Calculated properties

crystal; symmetry; case; method; remark; mean electron mass [m_e]; measured
wurtzite MgSe; No. 186; +5.4% shear strain between [0001] and [11-20]; DFT-PBEsol; -; 0.19; -
Ga2InN3; No. 36; -; DFT-PBEsol; -; 0.11; -
Li2O4Se; No. 63; -; DFT-PBEsol; -; 0.72; -
In3O6Sc; No. 8; -; DFT-PBE; -; 0.25; -
O9Pb3Ti2Zr; No. 65; -; DFT-r2SCAN; -; 0.75; -
GeO7Sc2Si; No. 8; -; DFT-r2SCAN; -; 2.17; -
CdPbS2; No. 166; on the lattice of PbCdSe2; DFT-PBE; doubtful; 0.24; -
Mo4S3Te5; Cm; -1.2% uniaxial strain along [010]; rVV10; -; 0.64; -
α-GeTe; No. 160; -0.75% biaxial strain in the (0001) plane; DFT-PBE; -; 0.09; -
ordered Zr0.25Ti0.75O2; No. 1; -0.5% biaxial strain in the (001) plane; GFN1-xTB (tight binding); doubtful: it relaxed to a cell whose proportions differ from the given one's by over 8%; 1.80; -
SrGeCO; P3m1; -; LAK; -; 0.18; -
α-Ga2O3; R-3c; +3% biaxial strain in the (0001) plane, other dimensions held; DFT-PBEsol; -; 0.19; Ga2O3 (alpha (corundum, rhombohedral), R-3c): electron mass 0.316 m_e (film, along c, infrared ellipsometry)